DFT results

r²SCAN gives La$_2$Se$_3$ (lanthanum(III) selenide) [#12] (in the Y$_2$Se$_3$ lattice) a computed bandgap of 1.58 eV. Experiment gives unstrained La2Se3 (I-43d) a band gap of 2.3 eV. LC-ωPBE predicts that RbKS$_5$ [#8] has a computed bandgap of 7.77 eV. r²SCAN+SOC gives HfSn3S6Se2 [C2/m] a computed bandgap of 0.69 eV. r²SCAN predicts that Ba$_2$Ag [#140] has a computed bandgap of 0.00 eV. vdW-DF2 predicts that La$_2$Ag$_3$Zn [#8] (remark: doubtful) has a computed bandgap of 0.00 eV. SCAN0 gives AlN (aluminum nitride) [#136] a computed bandgap of 6.47 eV. Experiment gives AlN (wurtzite, P63mc) a band gap of 6.2 eV (298 K). PBEsol predicts that LuC$_8$ [#191] has a computed bandgap of 0.00 eV. HSE06 gives sinoite (disilicon dinitride oxide) ([001] axis strained uniaxially by -1%) a computed bandgap of 6.63 eV. HISS gives Ba$_2$Sr$_3$Pt [#12] a computed bandgap of 0.00 eV. LDA (VWN) predicts that ZrTa$_3$Si$_2$Ge$_2$Te$_4$ [#42] has a computed bandgap of 0.00 eV. r²SCAN gives ZrMnCoGe [#216] (under biaxial strain of -1.5% in the (001) plane) a computed bandgap of 0.25 eV. PBEsol+U gives KCuF$_2$ [#166] a computed bandgap of 2.58 eV. HISS gives Ra$_2$SrCaBr$_8$ [#12] (+3% [010] uniaxial strain, lateral dimensions fixed) a computed bandgap of 5.49 eV. HSE12s gives Sc$_2$Ni$_2$Si [#71] (under biaxial strain of -0.75% in the (001) plane) a computed bandgap of 0.00 eV. HSE06 predicts that Ca4PoTe3 [Pm-3m] has a computed bandgap of 2.26 eV. HSE06 gives Cu2HgGeS2Se2 [Fmm2] a computed bandgap of 0.89 eV. HSE06 gives Y2HfZn3 [C2/m] a computed bandgap of 0.00 eV. PBEsol predicts that SrThCl$_6$ [#148] has a computed bandgap of 4.82 eV. OFR2 gives ScTaO$_4$ (scandium tantalate) [#119] ([001] axis strained uniaxially by -0.75%) a computed bandgap of 2.73 eV. HSE06+D3(BJ) gives Y$_2$O$_2$BrI [#99] a computed bandgap of 4.57 eV. HSE06 gives K$_2$ZnO$_2$ [#72] a computed bandgap of 3.71 eV. HISS gives PtTe [R3m] a computed bandgap of 0.00 eV. Experiment gives PtTe (R-3m) a band gap of 0 eV (a metal, no gap). LDA predicts that wurtzite gallium phosphide [#186] ([11$\bar{2}$0] axis strained uniaxially by -0.8%) has a computed bandgap of 1.28 eV. Experiment gives GaP (P63mc) a band gap of 2.19 eV (nanostructure, film, 10 K, photoluminescence excitation). optB86b-vdW gives In$_3$AlN$_3$P [#8] a computed bandgap of 0.29 eV. r²SCANh predicts that GeSi$_2$ [#164] (+1% (0001) biaxial strain, out-of-plane dimension fixed) has a computed bandgap of 1.16 eV. HSEsol gives ZrPdNiGa [#216] (in the ZrPdNiSn lattice) a computed bandgap of 0.00 eV. HSE06 predicts that MgTlO6I [P312] has a computed bandgap of 2.03 eV. LDA predicts that TiMo2 [Fd-3m] has a computed bandgap of 0.00 eV. TASK predicts that AgAlSe$_2$ (silver aluminum selenide) [#166] has a computed bandgap of 2.15 eV. In the lab, AgAlSe2 (chalcopyrite, I-42d) shows a band gap of 2.55 eV. r²SCAN predicts that LiYPdGe [#216] has a computed bandgap of 0.55 eV. PBEsol gives CdGeAsSb [#9] (under biaxial strain of +2% in the (100) plane) a computed bandgap of 0.00 eV. AM05 gives RuAgBi2O6 [R3] a computed bandgap of 0.00 eV.